{"formula": "Zr₂NbCN₂", "sg": "P3m1", "xc": "PET-OMat-S (machine-learned potential)", "bulk elastic modulus [GPa]": 244}
{"formula": "Al5P2As3", "sg": "R3m", "xc": "PBEsol", "V/N [Å3/atom]": 21.9}
{"formula": "AlGaIn₂P₄", "sg": "P4̄m2", "xc": "SCAN", "theoretical minimum vertical band gap [eV]": 1.701}
{"formula": "In₁₀Rh₂ZrCa", "sg": "Pmmm", "case": "-3.6% [001] uniaxial strain, lateral dimensions fixed", "xc": "PBE", "mean nearest-neighbor separation [Å]": 2.847, "shortest Rh–X distance (X in the first shell) [Å]": 2.703, "longest Rh–X distance (X = first-shell neighbor) [Å]": 2.774}
{"formula": "Sn3PtS8", "sg": "P-3m1", "case": "on the lattice of Sn3PtSe8", "xc": "SCAN", "theoretical bandgap [eV]": 0.58}
{"formula": "wurtzite cadmium telluride", "sg": "P6₃mc", "experiment": "CdTe (P63mc): band gap = 1.47 eV (film, UV-Vis absorption)", "xc": "LDA", "theoretical bandgap [eV]": 0.70}
{"formula": "Al₄AsSb₃", "sg": "I4̄2m", "case": "ε_biax = +2.4% in the (001) plane", "xc": "SCAN", "theoretical bandgap [eV]": 1.03}
{"formula": "InB₄As₅", "sg": "R3m", "xc": "SevenNet-l3i5 (machine-learned potential)", "remark": "doubtful: it relaxed to a cell whose proportions differ from the given one's by over 8%", "G_VRH [GPa]": 36.05, "Young's modulus E in the Hill approximation [GPa]": 95.01, "elastic stiffness c11 [GPa]": 152.1, "elastic stiffness c12 [GPa]": 63.67, "elastic stiffness c13 [GPa]": 54.51, "elastic stiffness c33 [GPa]": 134.4}
{"formula": "AlCuIr", "sg": "Imma", "case": "under an applied pressure of 12 GPa", "xc": "PBEsol", "cell parameter a [Å]": 4.462, "b [Å]": 5.345, "cell length c [Å]": 6.641, "mass per unit volume [g/cc]": 11.86, "mean nearest-neighbor separation [Å]": 2.456, "mean Ir-site bond distance (CN = 6) [Å]": 2.494}
{"formula": "A15 AuV₃", "sg": "Pm3̄n", "experiment": "AuV3 (Pm-3m): volume = 15.57 Å³/atom (diffraction)", "xc": "SevenNet-0 (machine-learned potential)", "V/N [Å3/atom]": 14.5}
{"formula": "Ge4SSeTe2", "case": "sheet, +1% biaxial strain in its plane", "xc": "PBE", "reciprocal of the direction-averaged inverse hole effective mass [m_e]": 0.198}
{"formula": "RbCa4AsO3", "sg": "P-6m2", "xc": "revTPSS", "remark": "doubtful: it includes the strain energy of another functional's geometry", "formation enthalpy [eV/atom]": -1.91}
{"formula": "Sn₃SSe₂", "sg": "P3̄m1", "xc": "PBEsol", "remark": "doubtful", "G_VRH [GPa]": 32.56, "Young's modulus E in the Hill approximation [GPa]": 82.26, "elastic stiffness c11 [GPa]": 99.93, "elastic stiffness c12 [GPa]": 29.58, "elastic stiffness c13 [GPa]": 45.07, "elastic stiffness c33 [GPa]": 81.53}
{"formula": "W₃TiCN₃", "sg": "P3m1", "xc": "PBEsol", "mass per unit volume [g/cc]": 13.46, "mean nearest-neighbor separation [Å]": 2.152, "cell parameter a [Å]": 2.880, "cell length c [Å]": 11.22, "mean Ti-site bond distance (CN = 6) [Å]": 2.204}
{"formula": "face-centered cubic platinum", "experiment": "shear modulus = 61 GPa (fcc), Young's modulus = 168 GPa (fcc), C11 = 347 GPa (fcc), C12 = 250.7 GPa (cubic, single crystal)", "xc": "optB86b-vdW", "average DOS within approximately ±0.2 eV of the Fermi level [states/eV per atom]": 1.855, "Fermi velocity averaged over the Fermi surface [10⁵ m/s]": 4.185, "G_VRH [GPa]": 60.79, "Young's modulus E in the Hill approximation [GPa]": 169.6, "elastic stiffness c11 [GPa]": 331.0, "elastic stiffness c12 [GPa]": 236.9}
{"formula": "LaErPAs", "sg": "R3m", "xc": "SevenNet-0 (machine-learned potential)", "elastic stiffness c44 [GPa]": 44.84}
{"formula": "GdGaGe", "sg": "P-6m2", "xc": "r²SCAN", "remark": "doubtful", "average DOS within approximately ±0.2 eV of the Fermi level [states/eV per atom]": 0.273, "spin polarisation near the Fermi level [%]": -21.05}
{"formula": "Al₃CoPt₄", "sg": "P3m1", "xc": "PBE", "average DOS within approximately ±0.2 eV of the Fermi level [states/eV per atom]": 0.619, "spin polarisation near the Fermi level [%]": -25.42, "maximum atom-resolved spin moment [Bohr magnetons]": 1.191}
{"formula": "ZnMg₂CdS₃Se", "sg": "Cm", "case": "ε_biax = -2.4% in the (001) plane", "xc": "PBEsol+D3(BJ)", "V/N [Å3/atom]": 22.0}
{"formula": "IrCo3Si4", "sg": "Pm", "xc": "r²SCAN", "remark": "doubtful: it includes the strain energy of another functional's geometry", "formation enthalpy [eV/atom]": -0.50}
{"formula": "alpha-zinc phosphide", "sg": "P4₂/nmc", "case": "(001) biaxial strain, ε_∥ = +2%, ε_⊥ = 0", "experiment": "unstrained Zn3P2 (tetragonal, P42/nmc): band gap = 1.5 eV (direct)", "xc": "PBEsol", "theoretical bandgap [eV]": 0.18}
{"formula": "TaWC2", "sg": "C2/m", "xc": "PBEsol", "average DOS within approximately ±0.4 eV of the Fermi level [states/eV per atom]": 0.393}
{"formula": "Zn₃CdTe₄", "sg": "P3m1", "case": "+1% uniaxial deformation along [0001]", "xc": "PBE", "cell parameter a [Å]": 4.411, "cell length c [Å]": 14.76, "mass per unit volume [g/cc]": 5.469, "mean nearest-neighbor separation [Å]": 2.704, "shortest Cd–X distance (X in the first shell) [Å]": 2.801, "longest Cd–X distance (X = first-shell neighbor) [Å]": 2.853}
{"formula": "Nb₂S₃Te", "case": "2D sheet", "xc": "r²SCAN", "theoretical bandgap [eV]": 0.00}